{"compound": "PbZnSeTe", "space_group": "R3m", "method": "GGA-PBE", "average volume per atom [A^3/atom]": 33.8}
{"compound": "bcc Fe", "space_group": "Im-3m, no. 229", "experimental value": "ordered moment 2.2 μB (for Fe, polarized neutron diffraction)", "method": "GGA-PBE", "DOS within ~0.2 eV of EF [states/eV per atom]": 0.925, "mean Fermi velocity ⟨vF⟩ [10⁵ m/s]": 4.212, "spin polarisation near the Fermi level [%]": 45.84, "maximum site-projected spin moment [μ_B]": 2.132}
{"compound": "Zn2SnGeO6", "space_group": "R3, no. 146", "system": "(0001)-plane biaxial strain: +1.6%", "method": "GGA-PBEsol", "hole effective mass (harmonic mean over directions) [m_0]": 3.625, "total energy per atom referenced to zero strain [meV atom⁻¹]": 6.166, "average in-plane stress (σxx + σyy)/2 (tensile > 0) [GPa]": 6.089}
{"compound": "CdSO3", "space_group": "P2_1/m, no. 11", "system": "constrained to the PbSO3 lattice", "method": "HSE06@PBE", "theoretical min. direct gap [eV]": 3.627}
{"compound": "Mn2AuIn", "space_group": "P4/mmm, no. 123", "system": "(110)-plane biaxial strain: -1%", "method": "GGA-PBE", "magnetic moment [μ_B/atom]": 0.00}
{"compound": "PtIrNi2Si4", "space_group": "Pm, no. 6", "method": "revPBE", "formation enthalpy [eV/atom]": -0.56}
{"compound": "PbCdS2", "space_group": "Cm, no. 8", "system": "uniaxial strain ε = -0.75% along [001]", "method": "GGA-PBE", "total energy per atom referenced to zero strain [meV atom⁻¹]": 0.250, "stress along the uniaxial loading direction (positive for tension) [GPa]": -0.423}
{"compound": "NbZrTi2O8", "space_group": "Pmm2", "method": "MACE-MPA-0 (machine-learned potential)", "wavenumber of the lowest-lying optical phonon at the Brillouin zone centre (negative if imaginary) [cm^-1]": -133.6}
{"compound": "rutile-type RuO2", "system": "+1% strain along [001], no Poisson relaxation", "experimental value": "unstrained RuO2 (rutile, P42/mnm): highest zone-centre phonon 716 cm⁻¹ (single crystal, B2g, highest of Raman-active modes only, Raman scattering)", "method": "PET-MAD-S 1.6 (machine-learned potential)", "remark": "without LO-TO splitting", "top zone-centre optical mode [cm^-1]": 694}
{"compound": "NaAuCl2", "space_group": "P3m1, no. 156", "method": "MACE-MPA-0 (machine-learned potential)", "formation enthalpy [eV/atom]": -0.92}
{"compound": "zinc-blende AlP", "space_group": "F-43m", "system": "-1.6% biaxial strain in the (001) plane", "experimental value": "unstrained AlP (F-43m): zone-centre TO phonon 54.6 meV (300 K)", "method": "PBE+D3(BJ)", "remark": "without LO-TO splitting", "top zone-centre optical mode [cm^-1]": 459}
{"compound": "NaLiNb2O6", "space_group": "R3, no. 146", "system": "shear strain of +3% between the [0001] and [11-20] directions", "method": "GGA-PBE", "remark": "doubtful", "hole effective mass (harmonic mean over directions) [m_0]": 2.485}
{"compound": "rocksalt CaTe", "space_group": "Fm-3m, no. 225", "method": "r²SCAN", "hole effective mass (harmonic mean over directions) [m_0]": 0.352}
{"compound": "SnSe", "system": "sheet, +1.5% biaxial strain in its plane", "method": "LDA", "VBM depth below vacuum [eV]": 4.83}
{"compound": "bcc Co", "experimental value": "Co (Fm-3m): volume 11.13 Å³/atom (diffraction)", "method": "SevenNet-0 (machine-learned potential)", "average volume per atom [A^3/atom]": 10.9}
{"compound": "NiAs-type SnCu", "space_group": "P63/mmc", "system": "-4.5% uniaxial strain along [0001]", "method": "LDA", "remark": "without LO-TO splitting", "top zone-centre optical mode [cm^-1]": 320}
{"compound": "TiSiC2", "space_group": "P6_3mc, no. 186", "system": "(11-20)-plane biaxial strain: +0.8%", "method": "PET-MAD-S 1.6+D3(BJ) (machine-learned potential)", "average volume per atom [A^3/atom]": 11.7}
{"compound": "ζ-Mn2N", "space_group": "Pbcn", "system": "+2.4% uniaxial strain along [001], other dimensions held", "method": "PET-OMat-S (machine-learned potential)", "total energy per atom referenced to zero strain [meV atom⁻¹]": 4.143, "stress along the uniaxial loading direction (positive for tension) [GPa]": 5.524}
{"compound": "HfZrGe2O8", "space_group": "P422, no. 89", "method": "PET-OMat-S (machine-learned potential)", "remark": "without LO-TO splitting", "top zone-centre optical mode [cm^-1]": 762}
{"compound": "Ba2PbSnO6", "space_group": "Fm-3m, no. 225", "system": "at 6 GPa", "method": "GGA-PBEsol", "theoretical band gap Eg [eV]": 0.00}
{"compound": "Cd4SiS6", "space_group": "Cc, no. 9", "system": "shear strain of +3.6% between the [010] and [100] directions", "experimental value": "unstrained Cd4SiS6 (monoclinic, Cc): band gap 2.75 eV", "method": "GGA-PBEsol", "theoretical min. direct gap [eV]": 1.392}
{"compound": "HfZrCrN3", "space_group": "Imm2, no. 44", "method": "SevenNet-l3i5 (machine-learned potential)", "formation enthalpy [eV/atom]": -1.28}
{"compound": "FeTeSe", "space_group": "Pmn2_1, no. 31", "system": "(001)-plane biaxial strain: +2%", "method": "GW (G0W0@PBE)", "theoretical band gap Eg [eV]": 0.47}
{"compound": "Cd5S2SeTe2", "space_group": "R3m, no. 160", "method": "r²SCAN", "average volume per atom [A^3/atom]": 29.8}
{"compound": "Cu2TaNbO6", "space_group": "R-3, no. 148", "method": "PW91", "hole effective mass (harmonic mean over directions) [m_0]": 2.817}
{"compound": "VSn2S6", "space_group": "P-3m1, no. 164", "system": "at 3 GPa", "method": "LDA", "average volume per atom [A^3/atom]": 18.5}
{"compound": "Mn3GaN", "space_group": "Pm-3m, no. 221", "system": "AFM, alternating (111) planes", "method": "SCAN", "remark": "doubtful: it includes the strain energy of another functional's geometry", "ΔE vs. FM start [meV per Mn atom]": -178.4}
{"compound": "HgV2P4O14", "space_group": "P-1, no. 2", "system": "(010)-plane biaxial strain: -2%", "method": "GGA-PBE", "magnetic moment [μ_B/atom]": 0.11}
{"compound": "GeSi2N4", "space_group": "Pm", "system": "+1% biaxial strain in the (100) plane", "method": "GGA-PBEsol", "electron band mass [m_0]": 0.39}
{"compound": "Si5C4Sn", "space_group": "R3m", "method": "rev-vdW-DF2", "formation enthalpy [eV/atom]": 0.11}
{"compound": "α-VSO5", "space_group": "P4/n", "system": "spins alternating (100) planes", "method": "B3LYP", "magnetic moment [μ_B/atom]": 0.00}
{"compound": "SnTiS2Se2", "space_group": "P3m1, no. 156", "system": "(0001)-plane biaxial strain: +0.5%", "method": "rVV10", "a [Å]": 3.705, "c [Å]": 11.86, "mass density [g cm⁻³]": 4.578, "⟨dNN⟩ [Å]": 2.592, "shortest Ti–neighbor distance in the first coordination shell [Å]": 2.476, "largest Ti–ligand distance in the first coordination shell [Å]": 2.646}